compound & symmetry & method & remark & low-frequency dielectric constant & observed \\
\hline
Ca3ZrSi2O9 & P21/c & revPBE+D3 & - & 12.5 & static permittivity 10.6 (ceramic, at microwave frequency) \\
thortveitite-type Mn2P2O7 & - & LDA & - & 11.0 & static permittivity 7.34 (ceramic, microwave frequency) \\
tetragonal KN3 & #140 & revPBE & - & 8.0 & static permittivity 6.9 \\
rock-salt YbS & Fm-3m & r2SCAN0 & - & 11.9 & static permittivity 9.6 (77 K) \\
K2CrO4 & #62 & r2SCAN+rVV10 & - & 6.5 & static permittivity 7.3 (293 K) \\
MgGa2S4 & #15 & HSE06 & - & 9.2 & - \\
rhombohedral PrAlO3 & - & r2SCAN+D3 & - & 22.8 & static permittivity 25 (approximate) \\
CdCl2-type NiCl2 & - & PBE+D3 & D3 may have made this false & 6.9 & - \\
BaZnP2O7 & #2 & r2SCAN+D3 & - & 8.6 & - \\
chalcopyrite-type ZnSnP2 & - & revPBE & - & 15.0 & static permittivity 10 (chalcopyrite, 300 K) \\
perovskite SmScO3 & - & r2SCAN & - & 23.9 & static permittivity 24 (capacitance at room temperature) \\
Zn2Te3O8 & C2/c & revPBE & it relaxed far from the starting structure & 13.4 & static permittivity 16.2 (ceramic, at 4.9 GHz) \\
rock-salt RbI & Fm-3m & B3LYP & - & 5.7 & static permittivity 4.9 (single crystal, 293 K, at 1 kHz) \\
BeAl2O4 & #62 & HSE06+D3 & - & 8.4 & static permittivity 8.93 (chrysoberyl) \\
rock-salt CsF & - & HSE06 & - & 10.2 & static permittivity 8.08 (293 K) \\
monoclinic GaTe & C2/m & PBE0 & - & 8.9 & static permittivity 10.6 (in the basal plane) \\